Computed values

| compound | symmetry | system | functional | remark | result | expt. |
|---|---|---|---|---|---|---|
| Hf2NbO6 | P-3m1 | -1.5% uniaxial strain along [1-100] | PBEsol | - | theoretical band gap 0.00 eV | - |
| WTeS | - | sheet | PBE | - | ionization energy 4.92 eV | - |
| TiV2W3N6 | Imm2 | [001] axis strained uniaxially by +3% | PBE | - | volume 9.8 Å³/atom | - |
| W2V2SeTe7 | P3m1 | in the unit cell of W2Mo2SeTe7 | r2SCAN | doubtful: so small a gap may close between the k-points | theoretical band gap 0.08 eV | - |
| AlB2P3 | Cmc21 | at 16 GPa | PBE | - | volume 12.8 Å³/atom | - |
| awaruite (Ni3Fe) | - | under biaxial strain of +2% in the (001) plane | EAM (force field) | - | energy relative to the unstrained cell 3.601 meV/atom; mean in-plane stress, positive in tension 2.340 GPa | - |
| rutile titanium(IV) oxide | - | under biaxial strain of +1.5% in the (001) plane | PBEsol | - | lattice constant a 4.667 Å; lattice constant c 2.920 Å; density 4.170 g/cm³; mean distance to the nearest neighbour 1.946 Å; shortest distance from O to its first shell of neighbours 1.946 Å; longest distance from O to its first shell of neighbours 2.014 Å | unstrained TiO2 (rutile, P42/mnm): a = 4.594 Å, density 4260 kg/m³, or 4.26 g/cm³ (298 K) |
| InGa4AlN6 | Cm | - | PBE | - | hole mass (harmonic mean over directions) 0.431 m_e; shear modulus (Hill average) 94.50 GPa; Young's modulus (Hill average) 238.2 GPa; Poisson's ratio (Hill average) 0.261; Vickers hardness (empirical estimate) 14.27 GPa | - |
| Mg2PCl | R3m | - | PBEsol | - | elastic constant C33 30.82 GPa; elastic constant C44 10.38 GPa; Poisson's ratio (Hill average) 0.347; longitudinal speed of sound in a polycrystal 4.990 km/s; transverse speed of sound in a polycrystal 2.415 km/s; elastic Debye temperature 277.1 K | - |
| ordered Hf0.4Zr0.6O2 | R-3m | [0001] axis strained uniaxially by -3% | PET-MAD-S 1.6 (machine-learned potential) | - | energy relative to the unstrained cell 7.197 meV/atom; uniaxial stress, positive in tension -7.129 GPa | - |
| Ti2AlC MAX phase | P63/mmc | - | PBE | - | formation energy -0.75 eV/atom | - |
| Pt4Pd | R-3m | -0.8% biaxial strain in the (0001) plane | SCAN | - | density of states within about 0.2 eV of the Fermi level 1.681 states/eV per atom | - |
| MoAg | P4/nmm | on the lattice of ZrAg | PBE | - | mean distance to the nearest neighbour 2.824 Å; mean distance from the Mo site to its 14 nearest neighbours 3.136 Å | - |
| CdZnSn4O10 | Amm2 | - | MACE-MPA-0 (machine-learned potential) | - | shear modulus (Hill average) 44.29 GPa; Young's modulus (Hill average) 119.4 GPa; Poisson's ratio (Hill average) 0.348; longitudinal speed of sound in a polycrystal 5.633 km/s; transverse speed of sound in a polycrystal 2.721 km/s; elastic Debye temperature 376.9 K | - |
| BaSrFe4 | C2221 | - | PBE | - | formation energy 0.59 eV/atom | - |
| ordered Sc0.8Ga0.2N | I4/mmm | in the unit cell of Sc4InN5 | PBE | doubtful: the gap is so narrow that the bands may be inverted | hole mass (harmonic mean over directions) 0.355 m_e | - |
| CuIn4GaS8 | F-43m | under biaxial strain of +1% in the (111) plane | PET-OMAD-S (machine-learned potential) | - | energy relative to the unstrained cell 1.719 meV/atom; mean in-plane stress, positive in tension 1.352 GPa | - |
| NiCu2 | I4/mmm | - | EAM (force field) | - | volume 11.5 Å³/atom | - |
| VReTe4 | - | two-dimensional crystal | PBE | - | ionization energy 4.80 eV | - |
| MnFePdNi9 | P4mm | - | PBE | - | volume 11.6 Å³/atom | - |
| PdNiSn2 | Pmc21 | - | LDA | - | density of states within about 0.2 eV of the Fermi level 0.304 states/eV per atom | - |
| Li2TaNbO6 | C2 | [010] axis strained uniaxially by +1% | PBE | - | theoretical band gap 3.78 eV | - |
| CsBaClI2 | Pmmm | - | PBEsol | - | density 3.807 g/cm³; mean distance to the nearest neighbour 3.381 Å; lattice constant a 4.780 Å; lattice constant b 5.805 Å; lattice constant c 8.793 Å; mean distance from the Ba site to its 2 nearest neighbours 2.903 Å | - |
| ordered Ge0.25Si0.75 | Pm | under biaxial strain of -1.5% in the (001) plane | MACE-MPA-0 (machine-learned potential) | - | energy relative to the unstrained cell 5.614 meV/atom; mean in-plane stress, positive in tension -2.910 GPa | - |
| PbCdF4 | R-3m | - | PBEsol | - | theoretical smallest direct gap 3.626 eV | - |
| NbW3S7Se | Pm | [100] axis strained uniaxially by -1% | PBE+D3(BJ) | - | density of states within about 0.4 eV of the Fermi level 0.234 states/eV per atom; energy relative to the unstrained cell 1.305 meV/atom; uniaxial stress, positive in tension -2.188 GPa | - |
| GaAlO3 | R3m | - | PBE | - | hole mass (harmonic mean over directions) 0.751 m_e | - |
| TiCo2Be | Fm-3m | - | PBEsol | - | lattice constant a 5.515 Å; density 6.919 g/cm³; mean distance to the nearest neighbour 2.388 Å; shortest distance from Co to its first shell of neighbours 2.388 Å; longest distance from Co to its first shell of neighbours 2.388 Å | - |
| CaLa2CrO6 | R-3 | - | revPBE | - | volume 13.7 Å³/atom | - |
| In3GaP4 | R3m | -0.8% biaxial strain in the (0001) plane | PBEsol | - | lattice constant a 4.047 Å; lattice constant c 40.25 Å; density 4.694 g/cm³; mean distance to the nearest neighbour 2.462 Å; shortest distance from P to its first shell of neighbours 2.352 Å; longest distance from P to its first shell of neighbours 2.547 Å | - |
| K2Be2AsSb | P-6m2 | - | PBEsol | doubtful | mean electronic relative permittivity 7.636; long-wavelength refractive index (mean over directions) 2.763 | - |
| antifluorite dipotassium monoxide | - | [111] axis strained uniaxially by +0.8% | PBEsol | - | energy relative to the unstrained cell 0.077 meV/atom; uniaxial stress, positive in tension 0.187 GPa | - |